Calculated properties

bcc elemental tin (at 0.5 GPa) was studied in PET-MAD-S 1.6 (machine-learned potential), where its cell volume per atom equals 26.4 Å3/atom. In experiments on Sn (I41/amd) at ambient pressure, the volume is 27.06 Å³/atom (298 K, diffraction). the Ti-Nb-Al compound Ti2NbAl5 (Pmm2) (-1% equibiaxial strain in (100)) was studied in PET-OMat-S (machine-learned potential), where its cell volume per atom equals 16.0 Å3/atom. Within DFT (PBE), Mn2PCl (R3m) is found to have a cell volume per atom of 17.9 Å3/atom. ordered ReSe0.75Te1.25 (Pm) was studied in rev-vdW-DF2, where its cell volume per atom equals 24.0 Å3/atom. Within PET-OMat-S (machine-learned potential), iridium molybdenum oxide (IrMoO4) (Cmmm) (at 20 GPa) (remark: not the ground state) is found to have a cell volume per atom of 10.6 Å3/atom. Within DFT (PBE), MgCu2SiO4 (P-3m1) is found to have a cell volume per atom of 11.0 Å3/atom. Within PET-MAD-S 1.6 (machine-learned potential), the Zr-V-W compound ZrVW (Imma) (-0.5% equibiaxial strain in (001)) is found to have a cell volume per atom of 17.5 Å3/atom. Within rigid-ion Morse (force field), strontium calcium tin oxide (Sr2CaSn3O9) (P4/mmm) (at 4.5 GPa) is found to have a cell volume per atom of 12.9 Å3/atom. lithium metatitanate (Li2TiO3) (Immm) was studied in rigid-ion Morse (force field), where its cell volume per atom equals 8.8 Å3/atom. When Li2TiO3 (C2/c) is measured, the volume is 8.86 Å³/atom (diffraction). Within GFN1-xTB (tight binding), lead tin selenide (Pb4SnSe5) (I4/mmm) (uniaxial strain ε = -0.8% along [001]) is found to have a cell volume per atom of 25.0 Å3/atom. the La-Y compound LaY (R3m) (-0.5% equibiaxial strain in (0001)) was studied in r2SCAN meta-GGA, where its cell volume per atom equals 34.9 Å3/atom. Within MACE-MPA-0+D3(BJ) (machine-learned potential), cinnabar mercury(II) telluride is found to have a cell volume per atom of 30.8 Å3/atom. Measurements on HgTe (F-43m) find a volume of 33.85 Å³/atom (diffraction). Within DFT (PBEsol), tantalum titanium silicide (TaTi3Si4) (Pmmm) (at 1.5 GPa) is found to have a cell volume per atom of 14.4 Å3/atom. TaSi4C4Sn (R3m) was studied in rev-vdW-DF2, where its cell volume per atom equals 12.8 Å3/atom. 4H-ZnS (P63mc) (-0.8% biaxial strain in the (10-10) plane) was studied in Stillinger-Weber (force field), where its cell volume per atom equals 19.6 Å3/atom. Experiment gives unstrained ZnS (4-layer polytype, P63mc) a volume of 19.81 Å³/atom (diffraction). Within PET-MAD-S 1.6 (machine-learned potential), Mg2CdZn3Te6 (P3m1) is found to have a cell volume per atom of 31.3 Å3/atom. cadmium dichloride (CdCl2) (R-3m) (-0.75% equibiaxial strain in (0001)) was studied in r²SCAN+D3(BJ), where its cell volume per atom equals 24.5 Å3/atom. As measured, unstrained CdCl2 (R-3m) has a volume of 24.94 Å³/atom (diffraction). Within PET-MAD-S 1.6 (machine-learned potential), TiB (Pnma) (+2% biaxial strain in the (001) plane) is found to have a cell volume per atom of 11.0 Å3/atom. As measured, unstrained TiB (Pnma) has a volume of 10.67 Å³/atom (diffraction). Within rigid-ion Morse (force field), rutile germanium(IV) oxide is found to have a cell volume per atom of 9.4 Å3/atom. In experiments on it, the volume is 9.21 Å³/atom (diffraction). Within DFT-LDA, AuInSe2 (I4/mcm) is found to have a cell volume per atom of 21.2 Å3/atom. PtCo3Ge2Si2 (Pm) (at 6 GPa) was studied in r2SCAN meta-GGA, where its cell volume per atom equals 12.7 Å3/atom. Within DFT (PBEsol), ordered BaHf0.5Zr0.5O3 (P4/mmm) (at 1.5 GPa) is found to have a cell volume per atom of 14.3 Å3/atom. Ag6Cr2GeF18 (P321) was studied in PBE+U, where its cell volume per atom equals 15.4 Å3/atom. Within WC, AlInO3 (R-3) is found to have a cell volume per atom of 10.6 Å3/atom.